DFT results

[PET-OMAD-S (machine-learned potential)] Pb10S9Se (C2/m) (remark: without LO-TO splitting): ω_max(Γ) = 217 1/cm
[PBE] AgCu₂In (Cmmm), in the unit cell of AgCu₂Al: DOS within ~0.2 eV of E_F = 0.255 states/eV per atom, ⟨v_F⟩ = 11.23 10⁵ m/s
[PBEsol] LuNi₂B₂C (I4/mmm), +3.6% (110) biaxial strain: cell parameter a = 3.466 Å, c = 10.85 Å, density = 8.318 g cm⁻³, mean NN distance = 1.858 Å, minimum distance from C to its nearest neighbors = 1.516 Å, longest C bond length in the first coordination shell = 1.516 Å; vs experiment: unstrained LuNi2B2C (I4/mmm): a = 3.462 Å (298 K)
[GW (G0W0@LDA)] GaInN2 (P3m1): theoretical lowest direct bandgap = 0.997 eV; vs experiment: In0.5Ga0.5N (alloy, wurtzite, P63mc): band gap = 1.75 eV (film, 295 K, optical absorption)
[GFN1-xTB (tight binding)] rutile TiO₂, uniaxial strain ∥ [001]: +1%: volume = 9.3 A^3/atom; vs experiment: unstrained TiO2 (P42/mnm): volume = 10.41 Å³/atom (diffraction)
[PBE+U] MnCoCr4O8 (F-43m): cell parameter a = 8.530 Å
[PET-OMAD-S (machine-learned potential)] KCuH₃ (I4/mcm), -1.5% (001) biaxial strain: volume = 10.9 A^3/atom
[r²SCAN+rVV10] ordered W₀.₄Mo₀.₆ (Fmmm): DOS within ~0.2 eV of E_F = 0.493 states/eV per atom
[RPBE] Sc₂Ag₅Al (R3̄m), -3% [112̄0] uniaxial strain, lateral dimensions fixed: DOS within ~0.2 eV of E_F = 0.593 states/eV per atom
[PBEsol] SnCdTe₂ (R3̄m), at 3 GPa: cell parameter a = 4.295 Å, c = 20.62 Å, density = 7.351 g cm⁻³, mean NN distance = 2.995 Å, mean Cd-site bond distance (CN = 6) = 2.971 Å
[PBEsol] SnGe (Fmmm), +4.5% biaxial strain in the (001) plane: DOS within ~0.2 eV of E_F = 0.513 states/eV per atom, ⟨v_F⟩ = 8.664 10⁵ m/s, strain energy = 23.58 meV atom⁻¹, direction-averaged in-plane stress σ_ip (positive for tension) = 2.515 GPa
[r2SCAN] TiWVC₂ (R3m), +1.2% (0001) biaxial strain: volume = 11.3 A^3/atom
[PBE+U] KNaVO₃ (C2/c): ΔE_f = -2.31 eV per atom
[PBEsol] Rb2PdAgF6 (I4/mmm) (remark: doubtful): minimum distance from Ag to its nearest neighbors = 2.196 Å, longest Ag bond length in the first coordination shell = 2.301 Å
[rVV10] TaReSe3Te (P3m1): ΔE_f = -0.32 eV per atom
[PBE] Dy₃Fe₂Al₆ (Pmmn): ΔE_f = -0.33 eV per atom
[r2SCAN] Li₂CoTiO₄ (P2/m) (remark: doubtful: it includes the strain energy of another functional's geometry): ΔE_f = -2.39 eV per atom
[PBE] TaZr₂N₃ (I4/mmm): DOS within ~0.2 eV of E_F = 0.355 states/eV per atom
[HSEsol] MgAgN (F4̄3m): theoretical energy band gap = 0.00 eV
[PBE] CoAg2Cu (Pmm2), +3% biaxial strain in the (001) plane: net magnetization = 0.41 Bohr magnetons per atom
[PET-OMAD-S (machine-learned potential)] Cd₆Sn₂Se₇Te (Pm): ΔE_f = -0.44 eV per atom
[GW (G0W0@PBEsol)] AlB₃N₄ (P4̄3m), uniaxial strain ∥ [111]: +4.5%: theoretical energy band gap = 4.93 eV
[PBE] rock salt CsI, -3% (001) biaxial strain (remark: doubtful): harmonic mean of the directional hole effective masses = 1.020 m₀
[MACE-MPA-0 (machine-learned potential)] PdNiAgIn₂ (P3m1): volume = 18.8 A^3/atom
[PET-OMat-S (machine-learned potential)] ZrWGe2Si2 (Amm2) (remark: without LO-TO splitting): ω_max(Γ) = 303 1/cm
[PBE] ordered PtGe₀.₂₅Si₀.₇₅ (Pm), uniaxial strain ∥ [010]: -0.5%: volume = 15.8 A^3/atom
[LDA] antiperovskite Ca₃SnO (Pm3̄m), +6.75% shear deformation between [001] and [110]: strain energy = 17.12 meV atom⁻¹, stress in shear = 3.908 GPa
[PBE] IrPt₃Si₄ (Pm), +1.5% shear deformation between [001] and [010]: DOS within ~0.2 eV of E_F = 0.246 states/eV per atom, strain energy = 1.090 meV atom⁻¹, stress in shear = 1.538 GPa
[SevenNet-0 (machine-learned potential)] ordered W₀.₅Mo₀.₅O₃ (P2₁/m), -1.5% (001) biaxial strain: strain energy = 4.366 meV atom⁻¹, direction-averaged in-plane stress σ_ip (positive for tension) = -3.318 GPa
[SevenNet-0 (machine-learned potential)] TiNiZn2 (P4/mmm) (remark: doubtful: it relaxed to a cell whose proportions differ from the given one's by over 8%): lowest optical-branch frequency at the BZ center (negative for an imaginary mode) = 134.1 1/cm
[PBE] Co₃Pt₂Ni₂ (I4/mmm): volume = 12.4 A^3/atom
[r2SCAN] trigonal YOF, initially R3̄m: ΔE_f = -4.26 eV per atom; vs experiment: formation enthalpy = -1235 kJ/mol (powder, 298 K, oxide melt drop solution calorimetry)